Calculated properties

According to PBE+D3(BJ), Al3PAs2 (space group P3m1) has an elastic stiffness c13 of 40.90 GPa, an elastic stiffness c33 of 152.3 GPa and an elastic stiffness c44 of 37.24 GPa.
According to LDA, rhombohedral ordered CdS0.5Se0.5 (space group R-3m, #166) has an elastic stiffness c13 of 60.28 GPa, an elastic stiffness c33 of 121.8 GPa, an elastic stiffness c44 of 42.11 GPa, a polycrystalline Poisson's ratio ν (Hill average) of 0.305, a polycrystalline longitudinal sound velocity of 4.373 km/s and a polycrystalline transverse sound velocity of 2.315 km/s.
At the optB88-vdW level, hexagonal PW (space group P-6m2, #187) shows an elastic stiffness c13 of 157.7 GPa, an elastic stiffness c33 of 505.9 GPa and an elastic stiffness c44 of 166.6 GPa.
At the PBE level, hcp Cu (space group P63/mmc, #194) shows an elastic stiffness c13 of 85.63 GPa, an elastic stiffness c33 of 246.4 GPa, an elastic stiffness c44 of 41.88 GPa, a polycrystalline Poisson's ratio ν (Hill average) of 0.340, a polycrystalline longitudinal sound velocity of 4.822 km/s and a polycrystalline transverse sound velocity of 2.375 km/s. As measured, Cu (Fm-3m) has a longitudinal speed of sound of 5.01 km/s (298 K) and a transverse speed of sound of 2270 m/s (298 K, rolled). As measured, Cu (fcc, Fm-3m) has a Poisson's ratio of 0.34 (293 K).
According to PBEsol, hexagonal Ga2La (space group P6/mmm, #191) has an elastic stiffness c13 of 40.08 GPa, an elastic stiffness c33 of 105.7 GPa, an elastic stiffness c44 of 60.15 GPa, a polycrystalline Poisson's ratio ν (Hill average) of 0.195, a polycrystalline longitudinal sound velocity of 4.727 km/s and a polycrystalline transverse sound velocity of 2.909 km/s.
At the PBEsol level, BaSi2 (space group P6/mmm) shows an elastic stiffness c13 of 32.98 GPa, an elastic stiffness c33 of 98.89 GPa, an elastic stiffness c44 of 49.55 GPa, a polycrystalline Poisson's ratio ν (Hill average) of 0.279, a polycrystalline longitudinal sound velocity of 4.652 km/s and a polycrystalline transverse sound velocity of 2.574 km/s. Measurements on BaSi2 (Pnma) find a longitudinal speed of sound of 4.1 km/s (measured sound velocity).
At the LDA level, wurtzite CdTe (space group P63mc) shows an elastic stiffness c13 of 31.47 GPa, an elastic stiffness c33 of 80.12 GPa, an elastic stiffness c44 of 12.82 GPa, a polycrystalline Poisson's ratio ν (Hill average) of 0.351, a polycrystalline longitudinal sound velocity of 3.314 km/s and a polycrystalline transverse sound velocity of 1.586 km/s. In the lab, CdTe (zincblende, F-43m) shows a Poisson's ratio of 0.41, a longitudinal speed of sound of 3.4 km/s (300 K) and a transverse speed of sound of 1.7 km/s (300 K).
At the PBE level, tetragonal BrIKRb (space group P4/mmm, #123) shows an elastic stiffness c13 of 3.83 GPa, an elastic stiffness c33 of 23.98 GPa, an elastic stiffness c44 of 3.76 GPa, a polycrystalline Poisson's ratio ν (Hill average) of 0.274, a polycrystalline longitudinal sound velocity of 2.495 km/s and a polycrystalline transverse sound velocity of 1.393 km/s.